Simulation summary

indium oxide (In2O3) (C2/m, #12), uniaxially strained by -3% along [100]; HSE06; V/N: 12.1 Å3/atom [measured: unstrained In2O3 (R-3c): volume = 12.61 Å³/atom (diffraction)]